At the SCAN+rVV10 level, Ag₂CsKO₄ (#5) (biaxially strained by -1% in the (001) plane) shows an atomic volume of 21.7 Å3/atom.
According to hybrid DFT (HSE06), As₂CaO₂Sc₂Sr (#6) has an atomic volume of 21.7 Å3/atom.
At the DFT (r2SCAN) level, AgPdY₂ (#123) (biaxially strained by +2% in the (110) plane) shows an atomic volume of 23.1 Å3/atom.
At the DFT (PBEsol) level, baddeleyite-type titanium(IV) oxide (#14) shows an atomic volume of 9.5 Å3/atom. In the lab, it shows a volume of 8.68 Å³/atom (diffraction).
At the DFT (PBEsol) level, InAl3N2As2 (P3m1) shows an atomic volume of 17.3 Å3/atom.
According to r²SCAN+SOC, Mo₃NbW₂ (#38) has an atomic volume of 16.1 Å3/atom.
At the hybrid DFT (HSE06) level, CaScZn4 (Pmmm) (+1% biaxial strain in the (001) plane) shows an atomic volume of 19.7 Å3/atom.
According to HSE06+D3, AuPS₂ (#8) (+2.4% [001] uniaxial strain) has an atomic volume of 22.3 Å3/atom.
At the DFT (PBEsol) level, Hf₂Ru (#123) shows an atomic volume of 18.1 Å3/atom.
According to BEEF-vdW, Al₃BP₂Sb₂ (#8) has an atomic volume of 22.5 Å3/atom.
According to DFT (PBEsol), wurtzite magnesium selenide has an atomic volume of 26.1 Å3/atom.
At the DFT (r2SCAN) level, PdTeY₂ (#160) shows an atomic volume of 27.4 Å3/atom.
At the DFT (PBEsol) level, Sr2PtZnN (P4/mmm) shows an atomic volume of 21.9 Å3/atom.
According to DFT (r2SCAN), PMCA copper zinc tin sulphide has an atomic volume of 19.8 Å3/atom. In experiments on Cu2ZnSnS4 (I-4), the volume is 20.02 Å³/atom (293 K, diffraction).
At the SOGGA11 level, Al₂BP₃ (#44) (biaxially strained by +2.25% in the (001) plane) shows an atomic volume of 17.5 Å3/atom.
According to DFT (LDA), F₆NiW (#148) has an atomic volume of 11.1 Å3/atom.
According to DFT (PBEsol), LiLa2NbO6 (P21/c) (-0.5% biaxial strain in the (001) plane) has an atomic volume of 12.6 Å3/atom.
According to DFT (LDA), C₄Hf₃Ti (#65) has an atomic volume of 11.5 Å3/atom.
According to DFT (PBEsol), BaFMgSb (#129) has an atomic volume of 25.2 Å3/atom.
According to r²SCAN+D3(BJ), Se₂Te (#5) has an atomic volume of 29.0 Å3/atom.
At the LDA+SOC level, BaMgNa₂ (#225) shows an atomic volume of 34.1 Å3/atom.
At the WC level, AgAuCs₂S₄Ti (#21) (pressure: 0.5 GPa) shows an atomic volume of 26.2 Å3/atom.
According to PET-MAD-S 1.6 (machine-learned potential), Cd5ZnSSe5 (R3) has an atomic volume of 27.1 Å3/atom.
At the PBE0+SOC level, Al₄As₄InN (#44) shows an atomic volume of 20.5 Å3/atom.
According to TM, L12 TaRh3 (Pm-3m) has an atomic volume of 14.4 Å3/atom. In experiments on it, the volume is 14.38 Å³/atom (diffraction).
According to MS-B86bl, InGaPAs (R3m) (-3% biaxial strain in the (0001) plane) has an atomic volume of 23.7 Å3/atom.
At the r²SCAN-L level, HfTa3P4 (Pm-3m) shows an atomic volume of 16.6 Å3/atom.
At the DFT (LDA) level, BiO₂Rb (#15) shows an atomic volume of 19.8 Å3/atom.
According to DFT (r2SCAN), Cu2CaGeS4 (I-42m) has an atomic volume of 20.4 Å3/atom.
At the PET-OMAD-S (machine-learned potential) level, BCuTi (#63) shows an atomic volume of 10.6 Å3/atom.
According to r²SCAN+rVV10, Au₃Ni (#123) (biaxially strained by -3% in the (001) plane) has an atomic volume of 15.4 Å3/atom.
According to DFT (PBEsol), AlZn₃ (#166) (biaxially strained by -1.5% in the (0001) plane) has an atomic volume of 14.7 Å3/atom.